Calculated properties

[PBEsol] monoclinic Fe5Co2Ni5 (space group C2/m): polycrystalline longitudinal sound velocity = 6.207 km s⁻¹, aggregate shear-wave velocity V_S = 3.246 km s⁻¹, θ_D^el = 489.8 K
[r²SCAN] tetragonal CrAu3 (space group I4/mmm): polycrystalline longitudinal sound velocity = 3.545 km s⁻¹, aggregate shear-wave velocity V_S = 1.633 km s⁻¹, θ_D^el = 213.3 K
[HSE06] orthorhombic Pt2CuAl (space group Pmmm): polycrystalline longitudinal sound velocity = 4.649 km s⁻¹, aggregate shear-wave velocity V_S = 2.346 km s⁻¹, θ_D^el = 326.8 K
[PBEsol] monoclinic Fe3CoPt2 (space group C2/m): polycrystalline longitudinal sound velocity = 4.964 km s⁻¹, aggregate shear-wave velocity V_S = 2.539 km s⁻¹, θ_D^el = 364.1 K
[PET-OMAD-S (machine-learned potential)] RhAl (space group P213): polycrystalline longitudinal sound velocity = 5.717 km s⁻¹, aggregate shear-wave velocity V_S = 2.777 km s⁻¹, θ_D^el = 389.3 K
[HSE06] cubic NbIrCu4 (space group F-43m): polycrystalline longitudinal sound velocity = 5.253 km s⁻¹, aggregate shear-wave velocity V_S = 2.694 km s⁻¹, θ_D^el = 384.8 K
[PBEsol] tetragonal TaMnGa (space group I4mm): polycrystalline longitudinal sound velocity = 4.405 km s⁻¹, aggregate shear-wave velocity V_S = 2.005 km s⁻¹, θ_D^el = 278.9 K
[PET-OMat-S (machine-learned potential)] cubic Sr3MgO (space group Pm-3m): polycrystalline longitudinal sound velocity = 3.947 km s⁻¹, aggregate shear-wave velocity V_S = 2.092 km s⁻¹, θ_D^el = 223.5 K
[PBEsol] cubic BaSnO3 (space group Pm-3m), at 2 GPa: polycrystalline longitudinal sound velocity = 6.365 km s⁻¹, aggregate shear-wave velocity V_S = 3.722 km s⁻¹, θ_D^el = 510.8 K [measured: BaSnO3 (Pm-3m) at ambient pressure: longitudinal speed of sound 6373 m/s (ceramic, 95% dense, ultrasonic pulse-echo); BaSnO3 (cubic, Pm-3m): transverse speed of sound 3333 m/s, or 3.333 km/s (single crystal, 298 K, flux-grown); BaSnO3 (cubic, Pm-3m) at ambient pressure: Debye temperature 522 K (ceramic, from elastic constants)]
[EAM (force field)] cubic aluminium (space group Fm-3m): polycrystalline longitudinal sound velocity = 6.359 km s⁻¹, aggregate shear-wave velocity V_S = 3.084 km s⁻¹, θ_D^el = 404.4 K [measured: longitudinal speed of sound 6.42 km/s (298 K, rolled), transverse speed of sound 3.04 km/s (polycrystal, 295 K), Debye temperature 428 K (referred to 0 K)]
[PET-OMAD-S (machine-learned potential)] cubic MoIrCu4 (space group F-43m): polycrystalline longitudinal sound velocity = 5.238 km s⁻¹, aggregate shear-wave velocity V_S = 2.650 km s⁻¹, θ_D^el = 384.5 K
[PET-OMat-S (machine-learned potential)] NbRu7 (space group Fm-3m): polycrystalline longitudinal sound velocity = 6.231 km s⁻¹, aggregate shear-wave velocity V_S = 3.369 km s⁻¹, θ_D^el = 460.9 K
[MACE-MPA-0 (machine-learned potential)] cubic K2RuI6 (space group Fm-3m): polycrystalline longitudinal sound velocity = 1.702 km s⁻¹, aggregate shear-wave velocity V_S = 0.719 km s⁻¹, θ_D^el = 70.40 K
[PBEsol] SrSnS2 (space group R-3m): polycrystalline longitudinal sound velocity = 4.729 km s⁻¹, aggregate shear-wave velocity V_S = 2.652 km s⁻¹, θ_D^el = 298.3 K
[PET-OMat-S (machine-learned potential)] cubic Ir7Sn (space group Fm-3m), in the Pt7Sn lattice: polycrystalline longitudinal sound velocity = 4.462 km s⁻¹, aggregate shear-wave velocity V_S = 2.551 km s⁻¹, θ_D^el = 334.0 K
[MACE-MPA-0 (machine-learned potential)] cubic Ru11Si5 (space group Pm-3m) (remark: doubtful: the cell is unstable against strain in DFT): polycrystalline longitudinal sound velocity = 5.722 km s⁻¹, aggregate shear-wave velocity V_S = 1.851 km s⁻¹, θ_D^el = 264.9 K